Simulation summary

Sr2HfSnO6 (P4/mbm, tetragonal) by PBE0 (remark: doubtful: it includes the strain energy of another functional's geometry) → energy relative to the I4/m order 7.833 meV/atom
MgCdZn2O4 (Amm2, orthorhombic) by SevenNet-l3i5 (machine-learned potential) → volume 14.1 Å³/atom
Cu6SnSi (Pmm2) by DFT-PBEsol → lattice constant a 4.137 Å, lattice constant b 5.472 Å, lattice constant c 4.506 Å, density 8.597 g/cm³, mean distance to the nearest neighbour 2.531 Å
B2 TiFe by DFT-PBEsol → volume 12.4 Å³/atom [lab value: volume 13.18 Å³/atom (diffraction)]
Ni2AsBr (P-6m2, hexagonal), at 10 GPa by DFT-PBEsol → change in volume -8.653 %
TiNbO4 (Cmmm) by DFT-PBEsol → formation energy -2.91 eV/atom
MgCuAl4O8 (F-43m, cubic) by SevenNet-l3i5 (machine-learned potential) (remark: without LO-TO splitting) → highest zone-center phonon 725 cm-1
InGa2AlO6 (Cm, monoclinic) by DFT-PBE → calculated smallest direct gap 2.207 eV
Li6SiMoO8 (Pm) by PET-OMAD-S (machine-learned potential) → shear modulus (Hill average) 36.28 GPa, Young's modulus (Hill average) 91.41 GPa, Poisson's ratio (Hill average) 0.260, longitudinal speed of sound in a polycrystal 6.207 km/s, transverse speed of sound in a polycrystal 3.536 km/s, elastic Debye temperature 534.3 K
Ti2CrMoAl12 (P4/mmm, tetragonal), +2.25% uniaxial strain along [100], other dimensions held by DFT (r2SCAN) → density of states within about 0.4 eV of the Fermi level 0.330 states/eV per atom, spin polarisation near the Fermi level -14.03 %, largest spin moment on one atom 2.777 μB
rock-salt ZnS (Fm-3m) by r2SCAN+D3(BJ) (remark: doubtful: the gap is so narrow that the bands may be crossed or inverted) → calculated band gap 0.12 eV [lab value: ZnS (β, F-43m): band gap 3.6 eV (0 K)]
Cd2STe (P3m1, trigonal), P3m1 order with 38% unlike pairs by PET-MAD-S 1.6 (machine-learned potential) → volume 30.0 Å³/atom
SrMgSe2 (R-3m), -0.75% biaxial strain in the (0001) plane by PBEsol+D3 → energy relative to the unstrained cell 0.889 meV/atom, mean in-plane stress, positive in tension -0.794 GPa
Cs2Zn3N2Te (P6/mmm, hexagonal) by HSE06@PBE → calculated band gap 0.96 eV
VW (Cmmm), +2% biaxial strain in the (001) plane by DFT-PBE → density of states at the Fermi level 0.893 states/eV per atom, mean Fermi velocity 5.003 10⁵ m/s, mean in-plane stress, positive in tension 7.067 GPa
Co2Pd (Immm, orthorhombic), +1.5% biaxial strain in the (001) plane by MEAM (force field) → volume 12.7 Å³/atom
Cu2SSe (P3m1, trigonal) by DFT (r2SCAN) → density of states within about 0.4 eV of the Fermi level 0.325 states/eV per atom
InTe (indium(II) telluride) (P6_3/mmc, hexagonal) by PBE+D3(BJ) (remark: without LO-TO splitting) → highest zone-center phonon 204 cm-1
InAuSb2 (R3m, rhombohedral) by RPBE → density of states within about 0.2 eV of the Fermi level 0.596 states/eV per atom, mean Fermi velocity 6.352 10⁵ m/s
SnMgO2 (P2_1/m, monoclinic) by PBE+D3(BJ) → mean distance from the Mg site to its 4 nearest neighbours 2.007 Å
LuAlTa2O8 (P2, monoclinic) by DFT-PBEsol → hole mass (harmonic mean over directions) 1.855 m_e
cubic perovskite rubidium magnesium trifluoride by DFT (LDA) → bulk modulus 89 GPa
HfZr2SnO8 (Amm2, orthorhombic), +1% biaxial strain in the (010) plane by CHGNet 0.3.0 (machine-learned potential) → volume 11.8 Å³/atom
HfZrMo2N4 (Pmm2), Pmm2 order with 46% unlike pairs by DFT-PBE → calculated band gap 0.00 eV
SnGeSeTe (Pmm2, orthorhombic) by DFT (r2SCAN) → volume 28.8 Å³/atom
K2MnPI (Ima2), spins ferromagnetic by DFT (r2SCAN) → magnetic moment 1.00 μB/atom
Lu3NbO7 (Cmmm, orthorhombic) by MS2 (remark: doubtful: it includes the strain energy of another functional's geometry) → formation energy -3.29 eV/atom
SnSi2O6 (C222, orthorhombic), on the lattice of GeSi2O6 by DFT-PBE (remark: doubtful) → hole mass (harmonic mean over directions) 2.086 m_e
NaTlCr4O8 (Pmmn, orthorhombic) by PBE+U → magnetic moment 0.00 μB/atom
MgZnSSe (P3m1) by DFT (LDA) → formation energy -1.01 eV/atom
Hg2SeTe (P-4m2, tetragonal) by DFT (LDA) → lowest optical phonon at the zone centre (negative if imaginary) 16.62 cm⁻¹
SrZrNi4Si4 (P4mm, tetragonal) by SevenNet-l3i5 (machine-learned potential) → shear modulus (Hill average) 38.78 GPa, Young's modulus (Hill average) 103.4 GPa, elastic constant C11 167.8 GPa, elastic constant C12 61.55 GPa, elastic constant C13 88.19 GPa, elastic constant C33 119.6 GPa